Simulation summary

compound; space group; case; observed; theory; remark; mean atomic volume [Å3/atom]
HfZrN2; #187; started as P-6m2; -; DFT-PBEsol; -; 11.6
NaZnAsO4; #82; -; -; SevenNet-0 (machine-learned potential); -; 15.2
Mg4SiGe3P2As6; #1; +1.5% uniaxial strain along [001]; -; PET-OMat-S (machine-learned potential); -; 24.5
C13H10N4S5; #5; at 2 GPa; -; r²SCAN+D3(BJ); -; 10.9
δ-NbN; -; -; volume 10.52 Å³/atom (diffraction); DFT-PBEsol; -; 10.5
ReW2S6; #8; -; -; rev-vdW-DF2; -; 17.7
RbMgAs; P4/nmm; -; -; DFT (LDA); -; 26.8
MnPt; #38; -; MnPt (P4/mmm): volume 14.66 Å³/atom (diffraction); DFT-PBEsol; not the ground state; 14.4
HfRu2Cu; #123; -; -; DFT-PBEsol; -; 14.3
Ge4SeTe3; #8; -; -; PET-OMAD-S (machine-learned potential); -; 25.1
L10 NiFe; -; -; volume 11.49 Å³/atom (diffraction); EAM (force field); -; 11.3
BaLaAgSe3; #11; -; -; DFT (r2SCAN); -; 30.5
Hg2Be3Se3Te2; Cm; -2% uniaxial strain along [010]; -; DFT (r2SCAN); -; 23.5
Nb8Re; I4/mmm; -; -; HSE12s; -; 17.4
MnPd8; I4/mmm; spins alternating (001) planes; -; DFT (r2SCAN); -; 14.9
Ni11SbAs2; #38; -; -; DFT-PBE; -; 11.8
VCrAs2; #26; -; -; MACE-MPA-0 (machine-learned potential); -; 15.1
Cu4Cd2SnSiS2Se6; Cm; -; -; hybrid DFT (HSE06); -; 22.9
Ruddlesden-Popper Sr2SnO4; #139; at 1.5 GPa; -; DFT (r2SCAN); -; 14.8
Ga2TeS; P-3m1; -1.6% uniaxial strain along [1-100]; -; BEEF-vdW; -; 28.4
MgZnO2; #166; -; -; DFT (r2SCAN); -; 9.5
Sr2Cr3O5; #65; -; -; DFT-PBEsol; -; 13.5
Ca3Zn; #63; -; -; DFT-PBEsol; -; 32.7
PdAl2; #225; -1.5% biaxial strain in the (110) plane; -; r²SCAN-L; -; 17.0
Mg2SiGe2; #160; -; -; DFT (r2SCAN); -; 24.8
PuRu; Pm-3m; -; volume 19.03 Å³/atom (diffraction); DFT-PBEsol; doubtful; 18.3
ScAs; #194; -; ScAs (Fm-3m): volume 20.39 Å³/atom (diffraction); revTPSS; -; 20.9
LaPd2Ga; #194; -; -; BEEF-vdW; -; 21.3
Y5Ge2O12; #12; -; -; DFT (r2SCAN); -; 12.7
Sc5GaP6; #123; -; -; PET-OMAD-S (machine-learned potential); -; 18.0
GeSi13; Cm; at 1.5 GPa; -; DFT-PBEsol; -; 19.9
Pb3P2Se6; #147; +1% uniaxial strain along [1-100]; -; SevenNet-l3i5 (machine-learned potential); -; 29.7